1. tetragonal FeNi4 [I4/m]: MEAM (force field) bulk elastic modulus 181 GPa
2. tetragonal Cu6InSn [P4/mmm], 1/1 superlattice: PET-OMAD-S (machine-learned potential) bulk elastic modulus 118 GPa
3. triclinic Lu2TaNbO8 [P-1], 2/2 superlattice: SevenNet-l3i5+D3(BJ) (machine-learned potential) bulk elastic modulus 161 GPa
4. tetragonal Ba4GeP [P4/mmm]: PET-OMat-S (machine-learned potential) bulk elastic modulus 24 GPa
5. Ti2AgAu [Pmm2], 1 + 1 superlattice: MACE-MPA-0 (machine-learned potential) bulk elastic modulus 121 GPa
6. rhombohedral Mg4RhAu2Ag [R-3m]: PET-OMat-S (machine-learned potential) bulk elastic modulus 84 GPa
7. orthorhombic silver indium telluride [Pmn21]: PET-OMat-S (machine-learned potential) bulk elastic modulus 34 GPa; vs experimental value: AgInTe2 (I-42d): bulk modulus = 34.01 GPa (powder)
8. orthorhombic Hf3SnN [Cmcm]: PET-OMat-S (machine-learned potential) bulk elastic modulus 138 GPa
9. MgZnC [F-43m], 1 + 1 superlattice: SevenNet-l3i5 (machine-learned potential) bulk elastic modulus 123 GPa
10. trigonal LaScAg2Cd2P4 [P3m1], 1/1 superlattice: PET-OMat-S (machine-learned potential) bulk elastic modulus 75 GPa
11. orthorhombic Nb2Ti2MoWCo2 [Pma2], 2/2 superlattice: PET-OMat-S (machine-learned potential) bulk elastic modulus 180 GPa
12. tetragonal MnCu2Ag2ZnAl2 [P4mm], 1/1 superlattice: PET-OMat-S (machine-learned potential) bulk elastic modulus 106 GPa
13. fluorite-type nickel disilicide: HISS bulk elastic modulus 176 GPa
14. trigonal Y2InGaC2O2 [P3m1], 1/1 superlattice: MACE-MPA-0 (machine-learned potential) bulk elastic modulus 105 GPa
15. orthorhombic scandium niobate [P21212]: GGA-PBEsol bulk elastic modulus 184 GPa
16. Zr4CuAs [P4/mcc]: PET-OMat-S (machine-learned potential) bulk elastic modulus 111 GPa
17. tetragonal MnFe2Ge [P4/mmm]: PET-OMat-S (machine-learned potential) bulk elastic modulus 168 GPa
18. tetragonal Nb2Ru4TiAl [P4/mmm], 1/1 superlattice: PET-OMat-S (machine-learned potential) bulk elastic modulus 218 GPa
19. monoclinic Nb2Mo5W5 [P2/m], 1/1 superlattice: GGA-PBEsol bulk elastic modulus 282 GPa
20. monoclinic Ba2Ca2SeSTe2 [Pm], 1/1 superlattice: PET-OMAD-S (machine-learned potential) bulk elastic modulus 40 GPa
21. Ca2Al2Ga2SnGe [Cmmm], 1 + 1 superlattice: PET-OMAD-S (machine-learned potential) bulk elastic modulus 53 GPa
22. tetragonal Ca2Pb2AsP [P4mm]: HSE bulk elastic modulus 42 GPa
23. tetragonal Sc2AuCd [P4/mmm]: SevenNet-l3i5 (machine-learned potential) bulk elastic modulus 74 GPa
24. marcasite-type ruthenium dinitride: GGA-PBEsol bulk elastic modulus 333 GPa; vs experimental value: bulk modulus = 330 GPa (equation of state)
25. monoclinic Y2Ni2Cu2ZnCd [Pc], 2/2 superlattice: SevenNet-0 (machine-learned potential) bulk elastic modulus 76 GPa
26. cubic HfNbCr4 [F-43m]: GGA-PBEsol bulk elastic modulus 226 GPa
27. monoclinic CuNiZn2Ge [P2/c], 2/2 superlattice: GGA-PBEsol bulk elastic modulus 125 GPa
28. YbPdPtPb [P4/mmm], 1 + 1 superlattice: MACE-MPA-0 (machine-learned potential) bulk elastic modulus 70 GPa
29. trigonal ZrVPt4Ga2 [P-3m1], 2/2 superlattice: GGA-PBEsol bulk elastic modulus 205 GPa
30. tetragonal NdYGa4Sb2 [P4/mmm], 1/1 superlattice: SevenNet-l3i5 (machine-learned potential) bulk elastic modulus 55 GPa
31. wurtzite gallium phosphide [P63mc]: GFN1-xTB (tight binding) bulk elastic modulus 69 GPa; vs experimental value: GaP (zincblende, F-43m): bulk modulus = 88 GPa
32. rhombohedral MgSc2O [R-3m]: SevenNet-l3i5 (machine-learned potential) bulk elastic modulus 115 GPa